First-principles data

NiCu$_{3}$ in Cmmm was studied in DFT (r2SCAN), where its crystal density equals 9.305 g/cc, its mean nearest-neighbor separation equals 2.500 Å, its lattice parameter along the a axis equals 5.034 Å, its unit cell dimension b equals 7.022 Å, its cell parameter along the c axis equals 2.517 Å and its closest interatomic contact involving nickel equals 2.500 Å.

Sc$_{7}$InO$_{12}$ in Pm was studied in optB88-vdW, where its calculated electronic band gap equals 2.7 eV.

YPt$_{2}$Al in R$\bar{3}$m was studied in DFT-PBEsol, where its C$_{13}$ equals 85.00 GPa, its C$_{33}$ equals 123.1 GPa, its C$_{44}$ equals 41.25 GPa, its direction-averaged Drude plasma frequency equals 5.987 eV, its unscreened plasma energy in the basal plane equals 6.588 eV and its Drude plasma frequency for light polarized along c equals 4.552 eV.

ordered AgBr$_{0.5}$I$_{0.75}$Cl$_{0.75}$ in Cm was studied in r²SCAN+D3(BJ), where its crystal density equals 5.210 g/cc, its mean nearest-neighbor separation equals 2.598 Å, its lattice parameter along the a axis equals 14.32 Å, its unit cell dimension b equals 7.489 Å, its cell parameter along the c axis equals 7.472 Å and its interaxial angle β in the conventional cell equals 120.9 deg.

TaW$_{2}$Mo in C2/m was studied in hybrid DFT (HSE06), where its calculated electronic band gap equals 0.0 eV.

Within r²SCAN+D3(BJ), LaCu$_{2}$BiO$_{2}$Se$_{2}$ in P4mm (+1.5% equibiaxial strain in (100)) is found to have a calculated electronic band gap of 0.4 eV.

Within vdW-DF-cx, Mg$_{2}$GeS$_{4}$ in I$\bar{4}$2m (remark: doubtful) is found to have a direction-averaged hole mass m$_{h}$ (harmonic mean) of 1.646 m_0.

LuBiO3 in R-3 (at 2 GPa) was studied in DFT (r2SCAN) (remark: without LO-TO splitting), where its maximum zone-center phonon frequency (no LO-TO splitting) equals 578 1/cm.

Within DFT (r2SCAN), Ca$_{3}$NSb in P6$_{3}$/mmc is found to have an atomic volume of 24 Å3/atom. As measured, Ca3NSb (Pm-3m) has a volume of 22.87 Å³/atom (diffraction).

HgMoO$_{4}$ in C2/c (+2.4% uniaxial strain parallel to [100]) was studied in DFT-PBEsol, where its ΔE vs. the undeformed cell equals 3.424 meV atom⁻¹ and its uniaxial stress (tension positive) equals 3.480 GPa.

Within DFT-PBEsol, Zn$_{4}$InHg$_{3}$Al$_{4}$ in I4mm is found to have a bulk elastic modulus of 66 GPa.

Within MACE-MPA-0 (machine-learned potential), BaAuBSe$_{3}$ in C2/m (at a pressure of 6 GPa) (remark: without LO-TO splitting) is found to have a maximum zone-center phonon frequency (no LO-TO splitting) of 721 1/cm.